Simulation summary

Q: What does HSE06 give for InZnPt in F4̄3m?
A: The bulk modulus is 104 GPa.

Q: What does PET-MAD-S 1.6 (machine-learned potential) give for AlZnZr₂ in I4/mmm?
A: The bulk modulus is 102 GPa.

Q: What does PET-OMat-S (machine-learned potential) give for In₄RhIrSr₂ in Amm2?
A: The bulk modulus is 48 GPa.

Q: What does GGA-PBEsol give for Ba2CdBiAs in Cmc21?
A: The bulk modulus is 35 GPa.

Task: estimate the PET-MAD-S 1.6+D3(BJ) (machine-learned potential) result for InSbSTe2 in C2/m.
Answer: bulk modulus 30 GPa

Task: estimate the GGA-PBEsol result for Rb₂Cs₂OIBr in I4mm.
Answer: bulk modulus 11 GPa

Task: estimate the GGA-PBEsol result for BaSr3Au4Sb4 in C2/m.
Answer: bulk modulus 53 GPa

Q: What does MACE-MPA-0+D3(BJ) (machine-learned potential) give for KCsSe in F4̄3m?
A: The bulk modulus is 12 GPa.

Task: estimate the GGA-PBEsol result for Ga₂S₂Te in I4₁md.
Answer: bulk modulus 28 GPa

Q: What does GGA-PBEsol give for Al₂Cu₂Se₃S in Pm?
A: The bulk modulus is 14 GPa.

Q: What does HISS give for VTa₅ in Cmmm?
A: The bulk modulus is 208 GPa.

Task: estimate the HSE06 result for TaNbAsP in Pmm2.
Answer: bulk modulus 202 GPa

Q: What does GGA-PBEsol give for NiHfGe in P6₃mc?
A: The bulk modulus is 162 GPa.

Q: What does SevenNet-l3i5 (machine-learned potential) give for SnAg₂NiTe₄ in I4̄2m?
A: The bulk modulus is 47 GPa.

Q: What does GGA-PBEsol give for CuRuNb in I4mm?
A: The bulk modulus is 222 GPa.

Task: estimate the GGA-PBEsol result for MoLu₂O₆ in I4̄2m.
Answer: bulk modulus 141 GPa

Task: estimate the PET-MAD-S 1.6 (machine-learned potential) result for SrCaSTe in R3m.
Answer: bulk modulus 46 GPa

Q: What does PET-OMAD-S (machine-learned potential) give for Sr4P3N in Cm?
A: The bulk modulus is 29 GPa.

Task: estimate the r²SCAN result for indium sulfide in C2/m.
Answer: bulk modulus 49 GPa
Experiment gives In2S3 (I41/amd) a bulk modulus of 63 GPa (powder, high-pressure X-ray diffraction).

Task: estimate the GGA-PBEsol result for ZrHfN₂Se in C2/m.
Answer: bulk modulus 164 GPa

Task: estimate the GGA-PBEsol result for SnAlAgSc in Pmmm.
Answer: bulk modulus 89 GPa

Q: What does GGA-PBEsol give for Zn₆Hg₂S₅Se₃ in P3m1?
A: The bulk modulus is 67 GPa.

Q: What does PET-OMAD-S (machine-learned potential) give for In₂Al₂YLa in P3̄m1?
A: The bulk modulus is 60 GPa.

Q: What does GGA-PBEsol give for rock salt lithium fluoride?
A: The bulk modulus is 75 GPa.
Experiment gives it a bulk modulus of 70 GPa (isothermal, extrapolated to 0 K).